Ti2Nb2GaC3 (space group P63/mmc), Mn substituting for Ti, 8.33% Mn; GGA-PBEsol; average DOS within approximately ±0.4 eV of the Fermi level 0.432 states/eV per atom; spin polarization near the Fermi level -1.17 %; total spin magnetic moment of the cell 0.547 Bohr magnetons; maximum site-projected spin moment 0.962 Bohr magnetons
Mo2SeTe3 (space group Cm), sheet, 2 layers; DFT-LDA (remark: doubtful); CBM depth below vacuum 4.49 eV
Cd4Zn6Te3SSe6 (space group Pm, monoclinic); Stillinger-Weber (force field); bulk modulus 64 GPa
LaCo2AsN (space group Cmcm), (100) surface, 7.5 Å film; HSE06 hybrid DFT (remark: doubtful: it includes the strain energy of another functional's geometry); surface energy 1.31 J m⁻²
Ba2CaAlGaP4 (space group Cm, monoclinic); TASK; harmonic mean of the directional hole effective masses 0.859 m_e
RbBeF3(001) slab (space group P2_12_12_1, orthorhombic), 6.3 Å film; r2SCAN meta-GGA; valence band maximum below the vacuum level 7.72 eV
tetragonal Ru2Ge3, W replacing Ru (WRu) (site 1 of 3), 1 in 16; GGA-PBEsol; energy of substitution 2.59 eV
SrPt4B (space group P6/mmm, hexagonal); BLYP; average DOS within approximately ±0.4 eV of the Fermi level 0.502 states/eV per atom
B2NAs (space group C2), sheet, 2 layers; HSE06@PBE; valence band maximum below the vacuum level 5.82 eV
Zr4Ti2Ge3 (space group Amm2, orthorhombic); SevenNet-l3i5 (machine-learned potential); transverse elastic wave velocity in the polycrystal 2.284 km s⁻¹; elastic Debye temperature θD 285.4 K
Mn2VS4(001) slab (space group C2/m, monoclinic), 5.2 Å film; GGA-PBEsol; surface energy 1.15 J m⁻²
Sc2Pt4AlSi (space group Amm2, orthorhombic); GGA-PBEsol; formation energy from the elements -1.16 eV/atom
ScTiSnN (space group P63mc); r2SCAN+SOC (remark: doubtful: it includes the strain energy of another functional's geometry); formation energy from the elements -1.28 eV/atom
TiMo4S8Se2, 2D form; GGA-PBEsol (remark: doubtful); valence band maximum below the vacuum level 5.77 eV
chalcopyrite CdSiSb2; HSE06 hybrid DFT; bulk modulus 52 GPa
wurtz-kesterite Li2ZnSnS4, Pb replacing Li (PbLi) (site 1 of 2), 1 in 8; HISS; theoretical widest band gap in the vicinity of the Fermi level 1.719 eV; theoretical energy gap between occupied and unoccupied states 0.951 eV; total spin magnetic moment of the cell 1 Bohr magnetons; maximum site-projected spin moment 0.189 Bohr magnetons; vs experiment: undoped Li2ZnSnS4 (Pc): band gap = 2.87 eV (powder, diffuse reflectance)
A-type yttrium oxide (space group P-3m1, trigonal); BLYP; theoretical widest band gap in the vicinity of the Fermi level 4.252 eV; theoretical energy gap between occupied and unoccupied states 4.252 eV; vs experiment: Y2O3 (Ia-3): band gap = 5.8 eV
Ba4Ni (space group Fdd2, orthorhombic), neutral vacancy on the Ba sublattice (VBa) (13-fold site), 30-atom cell; r2SCAN meta-GGA; mean radial displacement of the defect's first coordination shell (positive outward) 0.222 Å; maximum atomic displacement in the host lattice 0.226 Å
NaTaN2 (space group I-42d), (110) surface, 7.5 Å film; HISS; valence band maximum below the vacuum level 4.72 eV
Y4AsSe3 (space group I4/mmm, tetragonal), Bi replacing Y (BiY) (next to 2 As and 4 Se), 1 in 16; GGA-PBEsol; energy of substitution 4.37 eV
4H-silicon carbide, Na replacing Si (NaSi) (site 2 of 2), 1 in 16; r2SCAN meta-GGA; total spin magnetic moment of the cell 1 Bohr magnetons; maximum site-projected spin moment 0.203 Bohr magnetons
MgLa2VO6 (space group R-3, rhombohedral), neutral vanadium-on-La antisite defect, 30-atom cell; GGA-PBEsol; average DOS within approximately ±0.4 eV of the Fermi level 0.376 states/eV per atom; spin polarization near the Fermi level 91.61 %; total spin magnetic moment of the cell 5 Bohr magnetons; maximum site-projected spin moment 1.610 Bohr magnetons
GdS2 (space group P21/c), (001) surface, 15.5 Å film; GGA-PBEsol; ⟨dNN⟩ 2.499 Å; slab thickness between the outermost nuclei 13.87 Å; minimum nearest-neighbour distance 2.158 Å
CsAsH (space group C2/m, monoclinic), Si replacing As (SiAs), 1 in 12; HSE06 hybrid DFT; theoretical widest band gap in the vicinity of the Fermi level 1.037 eV; theoretical energy gap between occupied and unoccupied states 1.037 eV; total spin magnetic moment of the cell 1 Bohr magnetons; maximum site-projected spin moment 0.059 Bohr magnetons